Calculated properties

Within LDA, the point defect In_Ge (next to 3 S and 3 Se) in Ge₃SSeTe (#156) (1 in 12) is found to have a substitution energy of -0.16 eV.
Within MACE-MPA-0 (machine-learned potential), In₄SbP₃ (#215) is found to have a shear modulus (Hill average) of 23.23 GPa, a Young's modulus (Hill average) of 61.57 GPa, an elastic constant C11 of 78.39 GPa, an elastic constant C12 of 48.83 GPa, an elastic constant C44 of 31.46 GPa and a Poisson's ratio (Hill average) of 0.325.
Within PET-OMAD-S (machine-learned potential), the (001) surface of GaAlS3 (C2/m) (13.5 Å film) is found to have a surface energy of 0.68 J/m².
A two-dimensional structure of Pt₃SeS₅ was studied in PW91 (remark: doubtful: it includes the strain energy of another functional's geometry), where its formation energy equals -0.38 eV per atom.
Within HSE06, a two-dimensional structure of Ti₃SnS₈ (titanium tin sulfide) is found to have an ionization potential of 6.69 eV.
Within LDA, a (0 1 0)-oriented surface of orthorhombic Ag₂SO₄ (#70) (5.7 Å film) is found to have an ionization potential of 6.52 eV.
Within revPBE, the point defect Au_Mg (site 1 of 2) in MgZnO₂ (magnesium zinc oxide) (#47) (1 in 12) (remark: doubtful: it includes the strain energy of another functional's geometry) is found to have a substitution energy of 7.30 eV.
Within r2SCAN, Na₆SnWO₈ (sodium tin tungsten oxide) (#3) is found to have a calculated widest gap near the Fermi level of 3.052 eV and a calculated gap between filled and empty levels of 3.052 eV.
A (1 0 0)-oriented surface of monoclinic Ga₂O₃ (11.9 Å film) was studied in PBE+D3(BJ), where its electron affinity equals 4.96 eV. When the (100) surface of Ga2O3 (C2/m) is measured, the electron affinity is 4 eV (single crystal, (100) face, photoemission spectroscopy).
Within PBE, a (101̄0)-oriented surface of wurtzite InSb (16.1 Å film) is found to have a mean distance to the nearest neighbour of 2.850 Å, a distance between the film's outermost nuclei of 14.16 Å and a shortest distance between two atoms of 2.791 Å.
Ti₈Si₇Ge (#10) was studied in PBEsol, where its density of states within about 0.4 eV of the Fermi level equals 0.595 states/eV per atom.
Within EAM (force field), the Co-Pt-Ni compound CoPtNi (#156) is found to have a shear modulus (Hill average) of 57.77 GPa, a Young's modulus (Hill average) of 157.1 GPa, an elastic constant C11 of 288.1 GPa, an elastic constant C12 of 155.8 GPa, an elastic constant C13 of 129.4 GPa and an elastic constant C33 of 280.6 GPa.
A (1 0 0)-oriented surface of Ru₂GeSi (#4) (14.3 Å film) was studied in AM05 (remark: doubtful: it includes the strain energy of another functional's geometry), where its surface energy equals 2.02 J/m².
Within HSE06, a sheet of VMoO5 (P4/n) (1 layer) is found to have a calculated band gap of 2.48 eV. Experiment gives bulk VMoO5 (P4/n) an optical gap of 0.9 eV (direct allowed extrapolation, lower of two edges, photoacoustic spectroscopy).
SnSiO₄ (#20) was studied in PBE, where its calculated smallest direct gap equals 2.975 eV.
Within r2SCAN, a (112̄0)-oriented surface of In₂Ga₂AlP₅ (indium gallium aluminum phosphide) (#160) (8.0 Å film) is found to have an electron affinity of 3.98 eV.
A neutral Zn vacancy (site 1 of 4) in MgZn2S3 (Cm) (36-atom cell) was studied in PBE, where its mean outward shift of the defect site's first shell of neighbours equals 0.066 Å and its largest shift of a host atom equals 0.127 Å.
Within MACE-MPA-0+D3(BJ) (machine-learned potential), Sr2TiSnO6 (P4/mmm) is found to have a formation energy of -2.92 eV per atom.
A (1 1 0)-oriented surface of Cu-Al compound CuAl₇ (#47) (4.6 Å film) was studied in MACE-MPA-0 (machine-learned potential), where its surface energy equals 0.71 J/m².
The point defect Ti_V in rock salt VC (25% Ti) was studied in LDA, where its density of states within about 0.4 eV of the Fermi level equals 0.470 states/eV per atom.
A (1 0 0)-oriented surface of RuNiGeSi (#4) (9.4 Å film) was studied in r2SCAN, where its work function equals 4.31 eV.
The (010) surface of ZrPtSi (Pnma) (7.8 Å film) was studied in LDA, where its work function equals 4.68 eV.
Within PBEsol, the point defect V_Tc× in ReTcO₆ (rhenium technetium oxide) (#123) (32-atom cell) (remark: doubtful) is found to have a density of states within about 0.4 eV of the Fermi level of 0.332 states/eV per atom.
Within r²SCAN+D4, B1 CeS (remark: doubtful) is found to have a density of states within about 0.2 eV of the Fermi level of 1.576 states/eV per atom.
A (0 0 1)-oriented surface of rock salt KH (16.8 Å film) was studied in HSE06, where its ionization potential equals 4.58 eV.
Within PBEsol, Mg3CdSSeTe2 (Pmm2) is found to have a bulk modulus of 44 GPa.
rhombohedral Al4C3 (R-3m) was studied in B3LYP, where its calculated band gap equals 2.89 eV. Measurements on it find a band gap of 2.0 eV (approximate value).
A (1 0 0)-oriented surface of ScInO₃ (scandium indium oxide) (#12) (17.3 Å film) was studied in LDA (remark: doubtful: it includes the strain energy of another functional's geometry), where its surface energy equals 1.33 J/m².
Within AM05, the point defect Cu_Ru in ZrRuP (zirconium ruthenium phosphide) (#157) (1 in 9) (remark: doubtful: it includes the strain energy of another functional's geometry) is found to have a substitution energy of 0.91 eV.
A (112̄0)-oriented surface of GaAlSb₂ (gallium aluminum antimonide) (#160) (6.5 Å film) was studied in PBE (remark: doubtful: it includes the strain energy of another functional's geometry), where its surface energy equals 0.54 J/m².
TiSnSe₄ (titanium tin selenide) (#10) was studied in r²SCAN+rVV10, where its density of states within about 0.2 eV of the Fermi level equals 0.244 states/eV per atom.
Zr2O2STe (P21) was studied in MACE-MPA-0 (machine-learned potential), where its bulk modulus equals 113 GPa.